compound  symmetry  system  functional  remark  result  experiment
RuCuNiAl₃  P3m1  -  SCAN  -  ΔH_f -0.67 eV atom⁻¹  -
YNi2Ge2  Fmmm  -  r2SCAN meta-GGA  -  volume per atom 15.9 Å³ per atom  -
Pt7Ni  Fm-3m  -  rMS-RPBEl  doubtful  net magnetic moment μ 0.27 μB per atom  -
In3GaP3As  Cm  -  r2SCAN meta-GGA  -  ΔH_f -0.39 eV atom⁻¹  -
GaB₂P₂Sb  P3m1  -  r2SCAN meta-GGA  -  ΔH_f -0.02 eV atom⁻¹  -
TiZr2S2Se4  C2/m  +0.75% biaxial strain in the (010) plane  HSE06+D3(BJ)  -  calculated band gap E_g 0.86 eV  -
RhCu₂Al₄  Cmmm  -  HSE06 hybrid DFT  -  D(E) averaged from about 0.2 eV below to about 0.2 eV above E_F 0.187 states/eV per atom  -
La₂W₄Pb₂SiGeC₂  I4mm  -  DFT (PBEsol)  -  K_0 138 GPa  -
Sr₂TiAlO₆  Fm3̄m  -  r2SCAN meta-GGA  -  ΔH_f -3.22 eV atom⁻¹  -
BaSrPd₂Ga₂  P3̄m1  -  r2SCAN+SOC  -  ΔH_f -0.66 eV atom⁻¹  -
MgGa  P-6m2  -  WC  -  volume per atom 19.4 Å³ per atom  MgGa (I41/a): volume = 19.16 Å³/atom (diffraction)
LaYPtCu  Amm2  -  DFT (PBEsol)  -  calculated band gap E_g 0.00 eV  -
Ga₂TaNbO₈  Cm  -  DFT-LDA  doubtful  effective mass of electrons 1.69 mₑ  -
KAg₂SbSe₃S  Cm  -  PET-MAD-S 1.6 (machine-learned potential)  doubtful: it relaxed to a cell whose proportions differ from the given one's by over 8%  ΔH_f -0.47 eV atom⁻¹  -
NiAs-type chromium monotelluride  P6₃/mmc  -  DFT-LDA  -  D(E) averaged from about 0.2 eV below to about 0.2 eV above E_F 0.800 states/eV per atom; mean magnitude of the group velocity on the Fermi surface 3.464 10⁵ m/s; spin polarization around the Fermi energy 5.16 %; highest spin magnetic moment among all atomic sites 2.750 Bohr magnetons  ordered moment = 2.45 μB (NiAs type, for Cr)
ZrGeS3Te  P3m1  on the lattice of ZrSnS3Te  r2SCAN+rVV10  without LO-TO splitting  highest Γ-point phonon frequency 332 1/cm  -